Calculated properties

r²SCANh run on MnO(OH) (space group Cm) finished: r2SCANh band gap = 2.39 eV, difference between the direct and fundamental band gaps (r2SCANh) = 0.20 eV
r2SCAN run on Mg3AlN3 (space group R3m) finished: mass density = 2.85 g/cm3, E_hull (compound itself excluded from the hull) = 71 meV per atom, energy of cohesion = 4.35 eV/atom [experiment: Mg3AlN3 (hexagonal): density = 2.8 g/cm³]
r2SCAN run on CuMnO2 (space group C2/m) finished: calculated direct gap Eg^dir = 1.12 eV
r2SCAN run on Sr2LaAl2NbO9 (space group P-3m1) finished: cell volume per atom = 11.5 Å3/atom
r²SCAN+D4 run on CN2S2Cl2 (space group P-1) finished: net magnetization = 0.00 μB/atom
PBEsol run on LuTaO4 (space group P21) finished: mass density = 10.49 g/cm3 [experiment: LuTaO4 (phase not stated): density = 9.75 g/cm³]
HSE06 run on monoclinic ZrO2 (space group P21/c) finished: calculated direct gap Eg^dir = 5.28 eV [experiment: smallest direct gap = 5.3 eV (monoclinic, electron energy loss spectroscopy)]
HSE06 run on NpF4 (space group I422) finished: net magnetization = 0.60 μB/atom
r2SCAN run on BaCo(CO3)2 (space group R-3) finished: mass density = 4.26 g/cm3, E_hull (compound itself excluded from the hull) = 26 meV per atom, energy of cohesion = 5.79 eV/atom
PBEsol+DMFT at 1200 K run on SrMn2O4 (space group Ama2), double counting: following, kelvin: 1200 finished: magnetic-ion character at the poorer band edge in DMFT, set to 0 if gapless or if a wide band determines the gap = 65 %
r²SCAN+rVV10 run on Ba2BiAt (space group I41/amd) finished: mass density = 6.15 g/cm3, E_hull (compound itself excluded from the hull) = 14 meV per atom
r2SCAN run on CdGeO3 (space group I-4) finished: enthalpy of formation = -1.55 eV/atom
r²SCAN+rVV10 run on Mg2SiS4 (space group I-42m) finished: net magnetization = 0.00 μB/atom
a study of an altermagnet's splitting in HSE06 (with r²SCAN+U's k-mesh correction) run on V3O4 (space group I41/amd) finished: mean AM spin splitting at the HSE06 level = 0.083 eV
r2SCAN run on Lu4BiO4Br (space group Cmmm) finished: net magnetization = 0.00 μB/atom
r²SCAN+rVV10 run on BaTaO2(OH)3 (space group P1) finished: enthalpy of formation = -2.31 eV/atom
HSE06 with spin-orbit coupling run on perovskite LaWN3 finished: Eg,dir − Eg (HSE06+SOC) = 0.26 eV, HSE06 band gap reduction due to spin-orbit coupling = 0.11 eV
rev-vdW-DF2 run on Tl3BO3 (space group P-62m) finished: net magnetization = 0.00 μB/atom
r2SCAN run on Ba2PtH6 (space group I4/mmm) finished: cell volume per atom = 14.9 Å3/atom
HSE06 run on YInSe2 (space group R-3m) finished: calculated bandgap = 1.25 eV
r2SCAN run on AgFeSe2 (space group Pmc21) finished: calculated direct gap Eg^dir = 0.89 eV
r²SCAN+rVV10 run on TlBiPo2 (space group R-3m) finished: cell volume per atom = 36.6 Å3/atom
r2SCAN run on HfFe2P2 (space group I4/mmm) finished: shear modulus μ = 133 GPa, tensile modulus = 336 GPa
r²SCAN+U run on Ba2PbCoO6 (space group Fm-3m) finished: mass density = 7.70 g/cm3, E_hull (compound itself excluded from the hull) = 127 meV per atom